At the r2SCAN+SOC level, NbCuNi₆ (space group Cmmm) ((001) plane strained biaxially by -2%) shows a mean atomic volume of 11.2 Å3/atom. According to PET-MAD-S 1.6 (machine-learned potential), wurtzite CdSe has a mean atomic volume of 28.8 Å3/atom. In experiments on CdSe (P63mc), the volume is 28.05 Å³/atom (diffraction). At the rSCAN level, TiRuIrGa (space group F-43m) shows a mean atomic volume of 14.0 Å3/atom. At the PBEsol level, WPt (space group P-1) shows a mean atomic volume of 15.2 Å3/atom. At the r2SCAN level, Pb₂CGe (space group R3m) shows a mean atomic volume of 25.1 Å3/atom. According to SevenNet-0 (machine-learned potential), Co₃PtN (space group Pm-3m) ((001) plane strained biaxially by +2%) has a mean atomic volume of 10.7 Å3/atom. At the r2SCAN level, Zn2AuCu (space group P4/mmm) shows a mean atomic volume of 14.1 Å3/atom. As measured, Zn2AuCu (Fm-3m) has a volume of 14.38 Å³/atom (diffraction). At the r2SCAN level, cuprite Cu₂O shows a mean atomic volume of 12.8 Å3/atom. Experimentally, it has a volume of 12.96 Å³/atom (diffraction). According to r2SCAN, AgAl₅ (space group P-62m) has a mean atomic volume of 16.4 Å3/atom. At the PBEsol level, K₂PdSe₂ (space group Immm) shows a mean atomic volume of 26.3 Å3/atom. According to GAM, ScW₅ (space group P2/m) has a mean atomic volume of 16.4 Å3/atom. At the OFR2 level, Cd3SeTe2 (space group P3m1) shows a mean atomic volume of 32.1 Å3/atom. According to PBEsol, PdAlTe₄ (space group C2/m) ((001) plane strained biaxially by -2.4%) has a mean atomic volume of 24.6 Å3/atom. At the PET-OMat-S (machine-learned potential) level, Mn₂Ge (space group P6₃/mmc) shows a mean atomic volume of 13.0 Å3/atom. According to HSE06, MgThN₂ (space group Pmmn) has a mean atomic volume of 15.7 Å3/atom. According to PET-OMat-S (machine-learned potential), TaNb₂CN₂ (space group Cm) has a mean atomic volume of 11.2 Å3/atom. At the PET-OMat-S (machine-learned potential) level, Mg₃HgTe₄ (space group P-43m) ([001] axis strained uniaxially by +1.5%) shows a mean atomic volume of 35.2 Å3/atom. At the PBEsol level, BaSrAgZn (space group R3m) shows a mean atomic volume of 36.0 Å3/atom. According to PET-MAD-S 1.6 (machine-learned potential), Cs₂PdF₆ (space group P-3m1) (under 20 GPa) has a mean atomic volume of 13.5 Å3/atom. Measurements on Cs2PdF6 (Fm-3m) at ambient pressure find a volume of 20.25 Å³/atom (diffraction). At the PBEsol level, SrPd2P2 (space group P4/mmm) shows a mean atomic volume of 17.4 Å3/atom. Experimentally, SrPd2P2 (I4/mmm) has a volume of 17.48 Å³/atom (diffraction). According to PBEsol, Li₂BaMg₂Si₂ (space group R-3m) has a mean atomic volume of 21.9 Å3/atom. Measurements on it find a volume of 22.52 Å³/atom (293 K, diffraction). At the LDA level, Ge2Si2C (space group R3m) (+1.2% biaxial strain in the (0001) plane) shows a mean atomic volume of 16.5 Å3/atom. According to HSE06, TiNbRu₃Ga (space group Amm2) ([001] axis strained uniaxially by -3%) has a mean atomic volume of 14.2 Å3/atom. At the SevenNet-l3i5 (machine-learned potential) level, CaPbF₆ (space group Fm-3m) (under 8 GPa) shows a mean atomic volume of 18.4 Å3/atom.